[PET-OMat-S (machine-learned potential)] Hf2FePdP2 [P-4m2, tetragonal]: shear modulus (Hill average) = 63.87 GPa, Young's modulus (Hill average) = 167.8 GPa, elastic constant C11 = 250.1 GPa, elastic constant C12 = 95.18 GPa, elastic constant C13 = 118.7 GPa, elastic constant C33 = 189.7 GPa
[rev-vdW-DF2] MgAl2SnO6 [P-3m1, trigonal]: bulk modulus = 88 GPa
[optB88-vdW] Ga3Al4P6As [R3m, rhombohedral]: electron effective mass = 0.35 electron masses
[PET-OMat-S (machine-learned potential)] Mn6Al2BC [R-3m, rhombohedral]: lowest optical phonon at the zone centre (negative if imaginary) = 119.9 cm⁻¹
[HSE06] RbCuGeF6 [P312, trigonal]: formation energy = -2.42 eV per atom
[HSE06] LiGe6 [Cmcm]: volume = 21.9 Å³ per atom
[GGA-PBEsol] Mg3MnO4 [Pmmm], +0.8% biaxial strain in the (010) plane: lattice constant a = 3.024 Å, lattice constant b = 4.232 Å, lattice constant c = 6.100 Å, density = 4.081 g/cm³, mean distance to the nearest neighbour = 2.109 Å, shortest distance from Mn to its first shell of neighbours = 2.116 Å
[HSE06] GeSe2 [I-42d, tetragonal], -1.5% biaxial strain in the (110) plane: theoretical smallest direct gap = 2.820 eV, energy relative to the unstrained cell = 1.509 meV/atom, mean in-plane stress, positive in tension = -0.561 GPa; vs measured: unstrained GeSe2 (P21/c): band gap 2.74 eV (at an unstated temperature)
[LDA+U] stibivanite (Sb2VO5) [C2/c, monoclinic], spins alternating (001) planes: magnetic moment = 0.00 μB per atom
[r²SCAN] TiSn3S6Se2 [C2], -1.6% biaxial strain in the (100) plane: volume = 23.4 Å³ per atom
[HSE06+D3] CAtN [R3m, rhombohedral], on the lattice of CIN: theoretical smallest direct gap = 5.103 eV
[r²SCAN] RhAg3Cu4 [I4/mmm, tetragonal]: density of states within about 0.2 eV of the Fermi level = 0.311 states/eV per atom, shear modulus (Hill average) = 29.28 GPa, Young's modulus (Hill average) = 82.19 GPa, elastic constant C11 = 217.3 GPa, elastic constant C12 = 72.43 GPa, elastic constant C13 = 141.9 GPa
[AM05] Cs4BiPO5 [Cm, monoclinic] (remark: doubtful: it includes the strain energy of another functional's geometry): formation energy = -1.57 eV per atom
[HSE06] FeNiF6 [R-3, rhombohedral], on the lattice of FePdF6: largest spin moment on one atom = 4.167 μB
[MACE-MPA-0 (machine-learned potential)] PbSi5 [Fmm2, orthorhombic]: lowest optical phonon at the zone centre (negative if imaginary) = 18.53 cm⁻¹
[r²SCAN] AlMo [I4_1/amd, tetragonal]: theoretical band gap = 0.00 eV
[LDA] moncheite (PtTe2), +2% biaxial strain in the (0001) plane: volume = 24.3 Å³ per atom; vs measured: unstrained PtTe2 (P-3m1): volume 24.43 Å³/atom (diffraction)
[HSE06+D3(BJ)] C4N5S3 [P-1, triclinic], at 1 GPa: volume = 12.8 Å³ per atom; vs measured: C4N5S3 (P-1) at ambient pressure: volume 14.26 Å³/atom (293 K, diffraction)
[GGA-PBEsol] CrMnAl2 [P4/mmm, tetragonal]: density of states within about 0.2 eV of the Fermi level = 0.909 states/eV per atom, mean Fermi velocity = 2.609 10⁵ m/s, spin polarisation near the Fermi level = 22.52 %, shear modulus (Hill average) = 65.53 GPa, Young's modulus (Hill average) = 171.0 GPa, elastic constant C11 = 261.5 GPa
[HSE06] MgGeO3 ilmenite, +0.5% uniaxial strain along [0001]: theoretical smallest direct gap = 6.146 eV, hole mass (harmonic mean over directions) = 1.593 m_e, energy relative to the unstrained cell = 0.159 meV/atom, uniaxial stress, positive in tension = 1.440 GPa; vs measured: unstrained MgGeO3 (Pbca): optical gap 5.68 eV (polycrystal, 295 K, diffuse reflectance)
[HSE06] RuIrNi2Cu8 [I4/mmm, tetragonal]: volume = 12.0 Å³ per atom
[r²SCAN] Cs4IrS4 [C2/m, monoclinic], +1.5% uniaxial strain along [100] (remark: not the ground state): magnetic moment = 0.33 μB per atom
[GGA-PBEsol] Mn2Al3Ga3 [C222], -2.4% biaxial strain in the (001) plane: longest distance from Mn to its first shell of neighbours = 2.697 Å, strain normal to the (001) plane = 1.687 %
[r²SCAN] Hf2TiW3C2 [P3m1]: density of states within about 0.2 eV of the Fermi level = 0.846 states/eV per atom
[r²SCAN] BaNbP2 [R-3m, rhombohedral]: volume = 22.6 Å³ per atom
[HSE06] HfPt2Ni [I4/mmm, tetragonal]: bulk modulus = 228 GPa
[rVV10] C18H12F4 [P-1], +2% uniaxial strain along [010]: energy relative to the unstrained cell = -0.165 meV/atom, uniaxial stress, positive in tension = -0.050 GPa
[GGA-PBEsol] ZrCu2Pb [P6_3/mmc, hexagonal]: formation energy = -0.10 eV per atom
[HSE06] Sr3Sc2O6 [I4/mmm, tetragonal]: theoretical smallest direct gap = 4.030 eV
[GLLB-SC] Na4Y2ScInS8 [C2/m, monoclinic], +3% biaxial strain in the (100) plane: theoretical smallest direct gap = 2.644 eV
[r²SCAN] Y2Ir6B [Fm-3m, cubic], -2% biaxial strain in the (001) plane: density of states within about 0.2 eV of the Fermi level = 0.421 states/eV per atom, mean in-plane stress, positive in tension = -9.042 GPa
[r²SCAN] RbCaSbCl6 [P312, trigonal]: theoretical band gap = 3.88 eV